monoclinic La2Rh2Zn [C2/c, No. 15]; r2SCAN+rVV10; bulk modulus 90 GPa
tetragonal Pt5ZnAs [P4/mmm, No. 123]; DFT (r2SCAN); bulk modulus 215 GPa
orthorhombic KLiSn [Cmcm, No. 63]; DFT (r2SCAN); bulk modulus 10 GPa
coesite (silica) [C2/c, No. 15]; r2SCAN+rVV10; bulk modulus 105 GPa [experiment: bulk modulus = 96 GPa (coesite (monoclinic), single crystal, X-ray diffraction P-V data)]
tetragonal Dy4SnTe3 [I4/mmm, No. 139]; r2SCAN+rVV10; bulk modulus 68 GPa
orthorhombic NbRuB [Pmma, No. 51]; DFT (r2SCAN); bulk modulus 288 GPa
orthorhombic MgZn2O3 [Imm2, No. 44]; DFT (r2SCAN); bulk modulus 141 GPa
monoclinic Y2MnFeO6 [P21/c, No. 14]; r2SCAN+U; bulk modulus 186 GPa
Ba2Pt3 [Cmce]; DFT (r2SCAN); bulk modulus 77 GPa
monoclinic MoOBr3 (molybdenum oxytribromide) [P21/c, No. 14]; r2SCAN+U+rVV10; bulk modulus 18 GPa
orthorhombic Pd8GaGe2 [Immm, No. 71]; DFT (r2SCAN); bulk modulus 166 GPa
Y5Re2O12 [C2/m]; DFT (r2SCAN); bulk modulus 176 GPa
triclinic NaBa6 [P-1, No. 2]; DFT (r2SCAN); bulk modulus 8 GPa
cubic Al8BiP7 [F-43m, No. 216]; DFT (r2SCAN); bulk modulus 82 GPa
rhombohedral LiCa4In3 [R-3m, No. 166]; DFT (r2SCAN); bulk modulus 33 GPa
SrGa2S4 [Cccm]; DFT (r2SCAN); bulk modulus 39 GPa
CsNa6Hg4 [P-6m2]; DFT (r2SCAN); bulk modulus 14 GPa
SrMg3SnN4 [Cm]; DFT (r2SCAN); bulk modulus 106 GPa
trigonal TiVPbC [P-3m1, No. 164]; DFT (PBEsol); bulk modulus 135 GPa
hexagonal KCa(CO3)F (potassium calcium carbonate fluoride) [P-6m2, No. 187]; DFT (r2SCAN); bulk modulus 60 GPa
CsCuZrS3 [Cmcm]; r2SCAN+rVV10; bulk modulus 47 GPa
monoclinic LaY3Sc4O12 [Pm, No. 6]; DFT (r2SCAN); bulk modulus 175 GPa
tetragonal Cs4Pt3Hg10 [I4/mmm, No. 139]; DFT (r2SCAN); bulk modulus 29 GPa
cubic Y6Tl2C [Fm-3m, No. 225]; DFT (r2SCAN); bulk modulus 60 GPa
Ag4CdIn [F-43m]; DFT (r2SCAN); bulk modulus 78 GPa
scheelite-type rubidium pertechnetate [I41/a, No. 88]; DFT (r2SCAN); bulk modulus 22 GPa
tetragonal Cu2AlBS4 [I-4, No. 82]; DFT (r2SCAN); bulk modulus 103 GPa
orthorhombic LaPtAg [Cmcm, No. 63]; DFT (PBEsol); bulk modulus 88 GPa
orthorhombic Pd4InGe [Pmc21, No. 26]; DFT (r2SCAN); bulk modulus 144 GPa
monoclinic Ca5Ge2N6 [C2/c, No. 15]; DFT (r2SCAN); bulk modulus 90 GPa
orthorhombic Sc6Ni2Al [Immm, No. 71]; DFT (r2SCAN); bulk modulus 80 GPa
tetragonal Nb4O5 [P42/nmc, No. 137]; DFT (r2SCAN); bulk modulus 247 GPa